First-principles data

CsRbPtI6 in F-43m by DFT (r2SCAN) → mass per unit volume 5.167 g/cm^3, mean nearest-neighbour (NN) spacing 3.000 Å, lattice parameter a 11.47 Å, average distance between Rb and its 12 nearest neighbours 4.060 Å, average distance between Cs and its 12 nearest neighbours 4.060 Å
spinel ZnIn2O4 in Fd-3m by DFT (PBE) → mass per unit volume 6.425 g/cm^3, mean nearest-neighbour (NN) spacing 2.100 Å, lattice parameter a 9.054 Å, average distance between Zn and its 4 nearest neighbours 2.057 Å
Cd2O6Sn3Zn in Cm, no. 8 by DFT (PBEsol) → mass per unit volume 5.839 g/cm^3, mean nearest-neighbour (NN) spacing 2.114 Å, lattice parameter a 14.44 Å, b-axis lattice constant 5.511 Å, c-axis lattice parameter 5.386 Å, lattice parameter β (conventional cell) 100.0 deg
LiNbO3-type zinc metastannate in R3c, no. 161 by DFT (PBEsol) → mass per unit volume 6.811 g/cm^3, mean nearest-neighbour (NN) spacing 2.009 Å, lattice parameter a 5.287 Å, c-axis lattice parameter 14.03 Å, average distance between Sn and its 3 nearest neighbours 2.052 Å [measured: a = 5.262, c = 14.003 Å (powder)]
Cd2TeS in P4/mmm by DFT (r2SCAN) → mass per unit volume 6.530 g/cm^3, mean nearest-neighbour (NN) spacing 2.893 Å, average distance between Te and its 6 nearest neighbours 2.902 Å, average distance between S and its 6 nearest neighbours 2.902 Å
HfS2Se2W in Pm, no. 6 by r²SCAN+D3(BJ) → mass per unit volume 7.722 g/cm^3, mean nearest-neighbour (NN) spacing 2.493 Å, lattice parameter a 6.582 Å, b-axis lattice constant 3.370 Å, c-axis lattice parameter 11.71 Å, lattice parameter β (conventional cell) 104.7 deg
BCLa in I4mm, no. 107 by DFT (r2SCAN) → mass per unit volume 4.706 g/cm^3, mean nearest-neighbour (NN) spacing 1.800 Å, avg. NN distance (C) 1.384 Å, avg. NN distance (B) 1.384 Å
La2NbO7Y in Ama2, no. 40 by DFT (PBE) → mass per unit volume 5.950 g/cm^3, mean nearest-neighbour (NN) spacing 2.130 Å, lattice parameter a 7.747 Å, b-axis lattice constant 7.560 Å, c-axis lattice parameter 10.89 Å, average distance between La and its 4 nearest neighbours 2.428 Å
Mo2ZrTiO8 in C222 by DFT (PBEsol) → mass per unit volume 4.994 g/cm^3, mean nearest-neighbour (NN) spacing 1.969 Å, lattice parameter a 5.474 Å, b-axis lattice constant 10.19 Å, c-axis lattice parameter 5.474 Å, average distance between Mo and its 6 nearest neighbours 2.010 Å
ZrSiO4 in I-4m2 by DFT (PBEsol) → mass per unit volume 2.167 g/cm^3, mean nearest-neighbour (NN) spacing 1.682 Å, average distance between Zr and its 4 nearest neighbours 1.944 Å [measured: ZrSiO4 (α, I41/amd): density = 4.7 g/cm³]
Si3C in P-4m2 by DFT (PBEsol) → mass per unit volume 2.734 g/cm^3, mean nearest-neighbour (NN) spacing 2.054 Å, average distance between C and its 4 nearest neighbours 1.980 Å, average distance between Si and its 4 nearest neighbours 2.177 Å
RuPd in P4/mmm by DFT (PBEsol) → mass per unit volume 12.37 g/cm^3, mean nearest-neighbour (NN) spacing 2.677 Å, average distance between Pd and its 12 nearest neighbours 2.701 Å, average distance between Ru and its 12 nearest neighbours 2.701 Å
ZrTa3Si2Ge2 in Fmmm by DFT (PBE) → mass per unit volume 10.21 g/cm^3, mean nearest-neighbour (NN) spacing 2.654 Å, lattice parameter a 7.305 Å, b-axis lattice constant 7.704 Å, c-axis lattice parameter 9.654 Å, average distance between Zr and its 4 nearest neighbours 2.654 Å
AlGa2InO6 in R3, no. 146 by DFT (PBEsol) → mass per unit volume 6.183 g/cm^3, mean nearest-neighbour (NN) spacing 1.936 Å, lattice parameter a 5.074 Å, c-axis lattice parameter 13.63 Å, average distance between Al and its 6 nearest neighbours 1.932 Å, average distance between Ga and its 6 nearest neighbours 2.020 Å
Al2N6ScY3 in C2, no. 5 by DFT (PBE) → mass per unit volume 5.044 g/cm^3, mean nearest-neighbour (NN) spacing 2.172 Å, lattice parameter a 5.747 Å, b-axis lattice constant 9.661 Å, c-axis lattice parameter 5.736 Å, lattice parameter β (conventional cell) 111.6 deg
GeHf2O8Si in Immm, no. 71 by DFT (PBE) → mass per unit volume 7.508 g/cm^3, mean nearest-neighbour (NN) spacing 1.886 Å, lattice parameter a 6.052 Å, b-axis lattice constant 6.472 Å, c-axis lattice parameter 6.615 Å, average distance between Si and its 6 nearest neighbours 1.851 Å
Cd3O4Zn in Pmmm, no. 47 by DFT (r2SCAN) → mass per unit volume 7.908 g/cm^3, mean nearest-neighbour (NN) spacing 2.252 Å, lattice parameter a 3.233 Å, b-axis lattice constant 4.635 Å, c-axis lattice parameter 6.540 Å, average distance between Cd and its 6 nearest neighbours 2.331 Å
Al4AsP2Sb in Pm, no. 6 by DFT (r2SCAN) → mass per unit volume 3.284 g/cm^3, mean nearest-neighbour (NN) spacing 2.420 Å, lattice parameter a 6.979 Å, b-axis lattice constant 4.029 Å, c-axis lattice parameter 6.989 Å, lattice parameter β (conventional cell) 109.4 deg
BaCaHf2O6 in I-42m, no. 121 by DFT (r2SCAN) → mass per unit volume 7.683 g/cm^3, mean nearest-neighbour (NN) spacing 2.185 Å, lattice parameter a 5.731 Å, c-axis lattice parameter 8.296 Å, average distance between Hf and its 6 nearest neighbours 2.076 Å
Cd2MgO2S2Zn in Amm2, no. 38 by DFT (PBE) → mass per unit volume 4.352 g/cm^3, mean nearest-neighbour (NN) spacing 2.145 Å, lattice parameter a 3.811 Å, b-axis lattice constant 8.786 Å, c-axis lattice parameter 9.359 Å, average distance between O and its 2 nearest neighbours 2.007 Å
zirconium titanate in I4_1/amd, no. 141 by DFT (PBE) → mass per unit volume 4.474 g/cm^3, mean nearest-neighbour (NN) spacing 1.864 Å, lattice parameter a 6.848 Å, c-axis lattice parameter 6.428 Å, average distance between Ti and its 4 nearest neighbours 1.812 Å [measured: ZrTiO4 (orthorhombic, Pbcn): density = 5.15 g/cm³ (theoretical density from unit cell)]
Na2AlGaSi4O12 in C2 by DFT (PBE) → mass per unit volume 3.477 g/cm^3, mean nearest-neighbour (NN) spacing 1.736 Å, lattice parameter a 9.638 Å, b-axis lattice constant 8.746 Å, c-axis lattice parameter 5.320 Å, lattice parameter β (conventional cell) 107.8 deg
LiNbO3-type nickel(II) titanate by DFT (PBE) (remark: not the ground state) → mass per unit volume 5.021 g/cm^3, mean nearest-neighbour (NN) spacing 1.903 Å, lattice parameter a 5.035 Å, c-axis lattice parameter 13.97 Å, average distance between Ni and its 6 nearest neighbours 2.070 Å [measured: NiTiO3 (R-3): density = 5.08 g/cm³; NiTiO3 (R3c): a = 5.021, c = 13.84 Å (film, high-resolution X-ray diffraction)]
HfO8Ti2Zr in Cm, no. 8 by DFT (PBEsol) → mass per unit volume 5.358 g/cm^3, mean nearest-neighbour (NN) spacing 1.948 Å, lattice parameter a 10.84 Å, b-axis lattice constant 3.915 Å, c-axis lattice parameter 7.699 Å, lattice parameter β (conventional cell) 110.5 deg
Zn2SnSiN4 in Pc by DFT (PBE) → mass per unit volume 5.697 g/cm^3, mean nearest-neighbour (NN) spacing 1.873 Å, lattice parameter a 5.311 Å, b-axis lattice constant 5.602 Å, c-axis lattice parameter 8.413 Å, lattice parameter β (conventional cell) 129.0 deg
MgMn3Ni8Sn4 in Pm-3m, no. 221 by DFT (PBE) → mass per unit volume 8.352 g/cm^3, mean nearest-neighbour (NN) spacing 2.610 Å, lattice parameter a 6.086 Å, average distance between Mn and its 8 nearest neighbours 2.619 Å, average distance between Mg and its 8 nearest neighbours 2.686 Å
Hf3O8Si in Immm, no. 71 by DFT (r2SCAN) → mass per unit volume 8.469 g/cm^3, mean nearest-neighbour (NN) spacing 1.911 Å, lattice parameter a 6.195 Å, b-axis lattice constant 6.582 Å, c-axis lattice parameter 6.652 Å, average distance between Hf and its 6 nearest neighbours 2.079 Å
BrCl5Co2 in Amm2, no. 38 by rev-vdW-DF2 → mass per unit volume 3.558 g/cm^3, mean nearest-neighbour (NN) spacing 2.258 Å, lattice parameter a 5.653 Å, b-axis lattice constant 10.26 Å, c-axis lattice parameter 6.033 Å, average distance between Cl and its 2 nearest neighbours 2.242 Å
MoTaW in Cmmm, no. 65 by DFT (r2SCAN) → mass per unit volume 15.50 g/cm^3, mean nearest-neighbour (NN) spacing 2.749 Å, lattice parameter a 4.551 Å, b-axis lattice constant 13.54 Å, c-axis lattice parameter 3.204 Å, average distance between W and its 8 nearest neighbours 2.777 Å
Ge4Pb3Si in P-43m, no. 215 by DFT (PBE) → mass per unit volume 6.509 g/cm^3, mean nearest-neighbour (NN) spacing 2.598 Å, lattice parameter a 6.213 Å, average distance between Si and its 4 nearest neighbours 2.502 Å, average distance between Pb and its 4 nearest neighbours 2.759 Å
BiGe2SbSe5 in Cm, no. 8 by DFT (PBE) → mass per unit volume 5.672 g/cm^3, mean nearest-neighbour (NN) spacing 2.640 Å, lattice parameter a 13.26 Å, b-axis lattice constant 5.789 Å, c-axis lattice parameter 9.341 Å, lattice parameter β (conventional cell) 134.7 deg
Hf2TiVO8 in P-1 by DFT (PBEsol) → mass per unit volume 7.227 g/cm^3, mean nearest-neighbour (NN) spacing 1.950 Å, lattice parameter a 4.708 Å, b-axis lattice constant 5.560 Å, c-axis lattice parameter 5.580 Å, average distance between Ti and its 6 nearest neighbours 1.971 Å